DFT results

With HSE06, we obtain for trigonal KSi2H [P3m1] a calculated smallest valence-to-conduction band separation at the same k-point of 2.47 eV.
Calculations on cubic Al2CaS4 [Fd-3m] with HSE06 yield a calculated smallest valence-to-conduction band separation at the same k-point of 3.64 eV. Measurements on Al2CaS4 (Fddd) find a band gap of 4.63 eV (single crystal, 300 K, optical energy gap).
Calculations on trigonal InGeSbO6 [P312] with HSE06 yield a calculated smallest valence-to-conduction band separation at the same k-point of 3.66 eV.
With r2SCAN, we obtain for tetragonal SbPO4F2 [P4/n] a calculated smallest valence-to-conduction band separation at the same k-point of 4.79 eV.
Calculations on rhombohedral Sc2SiI2 [R-3m] with HSE06 yield a calculated smallest valence-to-conduction band separation at the same k-point of 1.05 eV.
With r2SCAN, we obtain for B2SeS [P3m1] a calculated smallest valence-to-conduction band separation at the same k-point of 3.24 eV.
Calculations on Cs2Te [Pnma] with HSE06 yield a calculated smallest valence-to-conduction band separation at the same k-point of 2.65 eV. In the lab, it shows a band gap of 3.2 eV (p-type).
Calculations on rhombohedral PbSrSe2 [R-3m] with HSE06 yield a calculated smallest valence-to-conduction band separation at the same k-point of 2.11 eV.
Calculations on GdAl3(BO3)4 [C2] with r2SCAN yield a calculated smallest valence-to-conduction band separation at the same k-point of 4.54 eV. In the lab, GdAl3(BO3)4 (R32) shows an optical gap of 7.08 eV (UV transmission cut-off edge).
Calculations on monoclinic MoNbCuS4 [Pm] with r2SCAN yield a calculated smallest valence-to-conduction band separation at the same k-point of 1.23 eV.
With HSE06, we obtain for CuAl5Se8 [F-43m] a calculated smallest valence-to-conduction band separation at the same k-point of 1.72 eV.
Calculations on Hg3(BO3)2 [R-3c] with HSE06 yield a calculated smallest valence-to-conduction band separation at the same k-point of 4.16 eV.
With HSE06, we obtain for cubic Rb3CsF4 [Pm-3m] a calculated smallest valence-to-conduction band separation at the same k-point of 7.11 eV.
Calculations on trigonal InSrSiH [P-3m1] with HSE06 yield a calculated smallest valence-to-conduction band separation at the same k-point of 1.19 eV.
Calculations on vacancy-ordered double perovskite TiRb2I6 with HSE06 yield a calculated smallest valence-to-conduction band separation at the same k-point of 1.74 eV.
With HSE06, we obtain for tetragonal LaNaSiSe4 [I-4] a calculated smallest valence-to-conduction band separation at the same k-point of 2.14 eV.
Calculations on B1 CsH with HSE06 yield a calculated smallest valence-to-conduction band separation at the same k-point of 3.22 eV. In the lab, it shows a band gap of 4.4 eV (at zero pressure).
With HSE06, we obtain for orthorhombic PbNa2F6 [Immm] a calculated smallest valence-to-conduction band separation at the same k-point of 4.39 eV.
Calculations on monoclinic Y2O3 [C2/m] with HSE06 yield a calculated smallest valence-to-conduction band separation at the same k-point of 5.82 eV. In the lab, Y2O3 (Ia-3) shows a band gap of 5.6 eV (approximate).
With HSE06, we obtain for Ba2TeCl2 [P-3m1] a calculated smallest valence-to-conduction band separation at the same k-point of 4.02 eV.
Calculations on trigonal PbS2O6F2 [P-3] with HSE06 yield a calculated smallest valence-to-conduction band separation at the same k-point of 5.83 eV.
Calculations on trigonal ThSrI6 [P-31c] with HSE06 yield a calculated smallest valence-to-conduction band separation at the same k-point of 4.23 eV.
Calculations on trigonal Cs2BaMg2C4O12 [P-3m1] with HSE06+D3 yield a calculated smallest valence-to-conduction band separation at the same k-point of 5.61 eV, a mass density of 3.99 g/cm³ and an energy relative to the most stable decomposition products of 30 meV/atom.
Calculations on hexagonal HfTh2Te3S3 [P-62m] with r²SCAN+rVV10 yield a calculated smallest valence-to-conduction band separation at the same k-point of 0.13 eV.